Computed values

Q: What does HSE give for TlCuZn2As2S6 (space group I-42m)?
A: The computed minimum direct energy gap is 2.21 eV.

Q: What does r²SCAN give for Na3AgMo4O12 (space group Im-3)?
A: The enthalpy of formation is -2.0 eV per atom.

Task: estimate the r²SCAN result for Mg4BeSi10O25 (space group Ccc2).
Answer: mass per unit volume 2.37 g/cc, energy above the convex hull of competing phases 42 meV/atom and cohesion energy 6.21 eV per atom

Task: estimate the strained cells' stresses (r²SCAN) result for GaN (gallium mononitride).
Answer: P-wave modulus (AMSET input) 349 GPa

Q: What does r²SCAN with independent particles and HSE06's gap, where absorption reaches 1 per μm give for MgHgAuAlO4 (space group P2/m) (remark: by direct transitions alone, 0.22 eV above the indirect gap)?
A: The photon energy at which the absorption coefficient reaches 1 μm⁻¹ is 1.94 eV.

In experiments on Fe3Si (cubic, Fm-3m), the density is 7.23 g/cm³.
Q: What does revTPSS give for Fe3Si (triiron silicide) (space group Pm-3n)?
A: The mass per unit volume is 7.35 g/cc and the electronic density of states at the Fermi level N(EF) is 0.77 per eV per atom.

Q: What does r²SCAN give for Re5Os8Cu (space group P-6m2)?
A: The shear modulus of elasticity is 210 GPa and the Young's modulus (Y) is 531 GPa.

Task: estimate the r²SCAN+rVV10 result for the (110) surface of CuHg2GaTe4 (space group I-42m).
Answer: surface formation energy 0.4 J m⁻²

Task: estimate the HSE06, on the structure from r²SCAN, of the electrons alone, at long wavelengths result for Ba2Gd2O5 (space group P4mm).
Answer: Δn (HSE06) 0.025 and refractive index n (HSE06) 1.926

Task: estimate the r²SCAN+U result for ScMo(BO3)2 (space group R-3) (remark: without LO-TO splitting).
Answer: top zone-centre optical mode 1250 1/cm

Q: What does r²SCAN give for Hf3TiNbN5 (space group Cm)?
A: The ω_log (r2SCAN) is 19.9 meV, the defect-free London length λL with the r2SCAN functional is 46 nm, the r2SCAN superconducting coherence length in the clean limit is 53 nm, the superconducting gap variation over the Fermi surface (r2SCAN) is 57 % and the electron–phonon coupling constant times mean square phonon energy in r2SCAN is 793 meV².

As measured, SnO (P4/nmm) has a volume of 17.48 Å³/atom (diffraction).
Q: What does r²SCAN+rVV10 give for SnO (tin(II) oxide) (space group P31c)?
A: The cell volume per atom is 18 Å^3/atom.

When SnWO4 (β, cubic, P213) is measured, the band gap is 2.6 eV.
Task: estimate the HSE result for alpha-tin(II) tungstate.
Answer: computed minimum direct energy gap 2.15 eV

Task: estimate the r²SCAN result for the (100) facet of L12 PdCu3 (space group Pm-3m).
Answer: surface formation energy 1.8 J m⁻²

Task: estimate the r²SCAN result for the (031) facet of ScO (scandium(II) oxide) (space group Pmmn).
Answer: work function φ 3.3 eV

Q: What does r²SCAN give for PbMg2O4 (space group Imma)?
A: The K0 is 131 GPa.